YTaO4 in P-4m2 by HSE06 -> calculated smallest direct gap 4.262 eV [experiment: YTaO4 (C2/c): band gap 5.0 eV (transmittance)]
AlBN2 in R3m, constrained to the SbBN2 lattice by LDA -> calculated smallest direct gap 2.705 eV